DFT results

crystal  symmetry  functional  result  experiment
Be₄Te₃O  P4̄3m  GGA-PBEsol  VRH shear modulus G 46.62 GPa; Young's modulus (Voigt–Reuss–Hill average) 116.6 GPa; elastic constant C11 118.6 GPa; elastic constant C12 57.33 GPa; elastic constant C44 61.79 GPa; Voigt-Reuss-Hill Poisson ratio ν_VRH 0.250  -
ordered FrCl₀.₂₅Br₀.₇₅  Pm3̄m  vdW-DF2  VRH shear modulus G 5.25 GPa; Young's modulus (Voigt–Reuss–Hill average) 13.83 GPa; elastic constant C11 31.26 GPa; elastic constant C12 3.19 GPa; elastic constant C44 2.33 GPa  -
MgSc₂ZrO₆  R3  rigid-ion Morse (force field)  VRH shear modulus G 85.50 GPa; Young's modulus (Voigt–Reuss–Hill average) 222.1 GPa; elastic constant C11 305.7 GPa; elastic constant C12 135.2 GPa; elastic constant C13 126.2 GPa; elastic constant C33 272.6 GPa  -
BeCd₂ZnS₄  R3m  PET-OMAD-S (machine-learned potential)  VRH shear modulus G 24.12 GPa; Young's modulus (Voigt–Reuss–Hill average) 64.68 GPa; elastic constant C11 95.45 GPa; elastic constant C12 47.30 GPa; elastic constant C13 47.47 GPa; elastic constant C33 143.8 GPa  -
In5AlN3P3  P3m1  PET-OMat-S (machine-learned potential)  VRH shear modulus G 37.05 GPa; Young's modulus (Voigt–Reuss–Hill average) 96.56 GPa; elastic constant C11 131.7 GPa; elastic constant C12 54.00 GPa; elastic constant C13 51.66 GPa; elastic constant C33 159.5 GPa  -
SrRu₂GeAs  I4mm  PET-OMat-S (machine-learned potential)  VRH shear modulus G 54.76 GPa; Young's modulus (Voigt–Reuss–Hill average) 132.4 GPa; elastic constant C11 184.0 GPa; elastic constant C12 54.84 GPa; elastic constant C13 38.35 GPa; elastic constant C33 92.92 GPa  -
MgCd2ZnSe4  Amm2  PET-OMat-S (machine-learned potential)  VRH shear modulus G 18.28 GPa; Young's modulus (Voigt–Reuss–Hill average) 48.47 GPa; Voigt-Reuss-Hill Poisson ratio ν_VRH 0.326; polycrystalline longitudinal elastic wave velocity vl 3.857 km/s; polycrystalline transverse sound velocity 1.960 km/s; θD from elastic constants 216.6 K  -
BeMgSn₂As₄  I4̄2m  GGA-PBEsol  VRH shear modulus G 30.02 GPa; Young's modulus (Voigt–Reuss–Hill average) 77.03 GPa; elastic constant C11 92.51 GPa; elastic constant C12 44.55 GPa; elastic constant C13 46.47 GPa; elastic constant C33 74.98 GPa  -
RbKPdCl4  Pmmm  AM05  VRH shear modulus G 8.03 GPa; Young's modulus (Voigt–Reuss–Hill average) 20.10 GPa; highest Gamma-point phonon wavenumber of the calculated cell 327.0 cm-1; Voigt-Reuss-Hill Poisson ratio ν_VRH 0.251; polycrystalline longitudinal elastic wave velocity vl 2.930 km/s; polycrystalline transverse sound velocity 1.689 km/s  -
MgCd₄ZnTe₆  P3m1  PET-MAD-S 1.6 (machine-learned potential)  VRH shear modulus G 11.43 GPa; Young's modulus (Voigt–Reuss–Hill average) 31.18 GPa; elastic constant C11 53.13 GPa; elastic constant C12 31.09 GPa; elastic constant C13 27.07 GPa; elastic constant C33 68.36 GPa  -
TiSHI  R3m  PET-OMat-S+D3(BJ) (machine-learned potential)  VRH shear modulus G 31.96 GPa; Young's modulus (Voigt–Reuss–Hill average) 80.61 GPa; elastic constant C11 173.1 GPa; elastic constant C12 45.65 GPa; elastic constant C13 12.95 GPa; elastic constant C33 73.25 GPa  -
ordered Cd₀.₆Zn₀.₄S₀.₂Te₀.₈  Cm  PET-MAD-S 1.6 (machine-learned potential)  VRH shear modulus G 17.43 GPa; Young's modulus (Voigt–Reuss–Hill average) 46.23 GPa; Voigt-Reuss-Hill Poisson ratio ν_VRH 0.326; polycrystalline longitudinal elastic wave velocity vl 3.491 km/s; polycrystalline transverse sound velocity 1.773 km/s; θD from elastic constants 189.8 K  -
Sc₃LaAl₈  P3m1  MACE-MPA-0 (machine-learned potential)  VRH shear modulus G 53.46 GPa; Young's modulus (Voigt–Reuss–Hill average) 132.3 GPa; elastic constant C11 159.3 GPa; elastic constant C12 45.53 GPa; elastic constant C13 53.12 GPa; elastic constant C33 135.1 GPa  -
RbNa₂BN₂  I4/mmm  rev-vdW-DF2  VRH shear modulus G 17.30 GPa; Young's modulus (Voigt–Reuss–Hill average) 46.01 GPa; elastic constant C11 80.20 GPa; elastic constant C12 23.14 GPa; elastic constant C13 32.83 GPa  -
Na₂SnAs₂  P3̄m1  PET-OMat-S (machine-learned potential)  VRH shear modulus G 6.77 GPa; Young's modulus (Voigt–Reuss–Hill average) 18.82 GPa; elastic constant C11 42.89 GPa; elastic constant C12 38.76 GPa; elastic constant C13 20.34 GPa; elastic constant C33 29.56 GPa  -
aluminum nitride  Fm3̄m  PET-OMAD-S (machine-learned potential)  VRH shear modulus G 222.2 GPa; Young's modulus (Voigt–Reuss–Hill average) 515.2 GPa; elastic constant C11 441.1 GPa; elastic constant C12 157.6 GPa; elastic constant C44 300.2 GPa; Voigt-Reuss-Hill Poisson ratio ν_VRH 0.159  AlN (P63mc): shear modulus = 135 GPa (isotropic average of measured elastic constants), Poisson's ratio = 0.234 (polycrystal, ultrasonic); AlN (hexagonal, P63mc): Young's modulus = 350 GPa (ceramic)
CaMoB4  P6/mmm  SevenNet-0 (machine-learned potential)  VRH shear modulus G 88.42 GPa; Young's modulus (Voigt–Reuss–Hill average) 222.7 GPa; elastic constant C11 276.3 GPa; elastic constant C12 108.2 GPa; elastic constant C13 88.37 GPa; elastic constant C33 265.9 GPa  -
Ti₄Mg₃  P6/mmm  PET-MAD-S 1.6 (machine-learned potential)  VRH shear modulus G 26.74 GPa; Young's modulus (Voigt–Reuss–Hill average) 71.97 GPa; elastic constant C11 119.2 GPa; elastic constant C12 60.12 GPa; elastic constant C13 50.26 GPa; elastic constant C33 141.2 GPa  -
K2Ga2S2TeSe  Pm  GGA-PBEsol  VRH shear modulus G 5.10 GPa; Young's modulus (Voigt–Reuss–Hill average) 12.50 GPa; Voigt-Reuss-Hill Poisson ratio ν_VRH 0.226; polycrystalline longitudinal elastic wave velocity vl 2.108 km/s; polycrystalline transverse sound velocity 1.255 km/s  -
Ba₄PTe₂I  I4/mmm  PET-OMAD-S (machine-learned potential)  VRH shear modulus G 14.92 GPa; Young's modulus (Voigt–Reuss–Hill average) 37.89 GPa; elastic constant C11 71.75 GPa; elastic constant C12 6.69 GPa; elastic constant C13 9.09 GPa; elastic constant C33 55.17 GPa  -
TaNb₂W₃  Amm2  PET-OMAD-S (machine-learned potential)  VRH shear modulus G 71.50 GPa; Young's modulus (Voigt–Reuss–Hill average) 193.4 GPa; Voigt-Reuss-Hill Poisson ratio ν_VRH 0.352; polycrystalline longitudinal elastic wave velocity vl 4.520 km/s; polycrystalline transverse sound velocity 2.159 km/s; θD from elastic constants 283.6 K  -
ScSbSe3  P21/m  PET-OMAD-S (machine-learned potential)  VRH shear modulus G 15.78 GPa; Young's modulus (Voigt–Reuss–Hill average) 39.25 GPa; Voigt-Reuss-Hill Poisson ratio ν_VRH 0.244; polycrystalline longitudinal elastic wave velocity vl 3.047 km/s; polycrystalline transverse sound velocity 1.773 km/s; θD from elastic constants 195.9 K  -
CsYTeSe  R3m  PET-MAD-S 1.6 (machine-learned potential)  VRH shear modulus G 19.68 GPa; Young's modulus (Voigt–Reuss–Hill average) 49.00 GPa; elastic constant C11 57.77 GPa; elastic constant C12 18.12 GPa; elastic constant C13 19.29 GPa; elastic constant C33 59.56 GPa  -
RbRhSe₂  R3̄m  MACE-MPA-0 (machine-learned potential)  VRH shear modulus G 24.55 GPa; Young's modulus (Voigt–Reuss–Hill average) 62.98 GPa; elastic constant C11 99.41 GPa; elastic constant C12 32.62 GPa; elastic constant C13 30.37 GPa; elastic constant C33 61.40 GPa  -
Sc₃Ir₃Rh₃Al₂Ga  Imm2  MACE-MPA-0 (machine-learned potential)  VRH shear modulus G 80.93 GPa; Young's modulus (Voigt–Reuss–Hill average) 212.8 GPa; highest Gamma-point phonon wavenumber of the calculated cell 323.6 cm-1; mixing enthalpy with respect to F4̄3m ScIrRhGa and F4̄3m ScIrRhAl -0.734 meV atom⁻¹; Voigt-Reuss-Hill Poisson ratio ν_VRH 0.314; polycrystalline longitudinal elastic wave velocity vl 5.357 km/s  -
Rb₂SeBr₄  I4/mmm  BLYP  VRH shear modulus G 3.68 GPa; Young's modulus (Voigt–Reuss–Hill average) 9.38 GPa; elastic constant C11 14.19 GPa; elastic constant C12 3.34 GPa; elastic constant C13 3.58 GPa  -
Zr₂SnS₂Se₄  P3m1  rVV10  VRH shear modulus G 20.92 GPa; Young's modulus (Voigt–Reuss–Hill average) 52.60 GPa; elastic constant C11 108.8 GPa; elastic constant C12 27.23 GPa; elastic constant C13 13.51 GPa  -
Rb₂K₂HgP₂  R3̄m  PET-MAD-S 1.6+D3(BJ) (machine-learned potential)  VRH shear modulus G 7.22 GPa; Young's modulus (Voigt–Reuss–Hill average) 19.15 GPa; elastic constant C11 29.94 GPa; elastic constant C12 13.06 GPa; elastic constant C13 9.85 GPa; elastic constant C33 40.82 GPa  -
Al3Ga3P4As2  P3m1  PET-OMAD-S (machine-learned potential)  VRH shear modulus G 41.44 GPa; Young's modulus (Voigt–Reuss–Hill average) 105.2 GPa; elastic constant C11 139.3 GPa; elastic constant C12 48.83 GPa; elastic constant C13 39.11 GPa; elastic constant C33 149.6 GPa  -
GeSi₁₀C  P3m1  SOGGA  VRH shear modulus G 54.94 GPa; Young's modulus (Voigt–Reuss–Hill average) 138.9 GPa; elastic constant C11 164.0 GPa; elastic constant C12 64.68 GPa; elastic constant C13 52.42 GPa; elastic constant C33 222.0 GPa  -
LiCaAs  P6̄m2  GGA-PBEsol  VRH shear modulus G 29.13 GPa; Young's modulus (Voigt–Reuss–Hill average) 71.89 GPa; elastic constant C11 106.5 GPa; elastic constant C12 31.65 GPa; elastic constant C13 7.73 GPa  -
W₂ZnS₄  Fd3̄m  HSE  VRH shear modulus G 35.42 GPa; Young's modulus (Voigt–Reuss–Hill average) 97.10 GPa; elastic constant C11 177.1 GPa; elastic constant C12 99.06 GPa; elastic constant C44 33.20 GPa; Voigt-Reuss-Hill Poisson ratio ν_VRH 0.371  -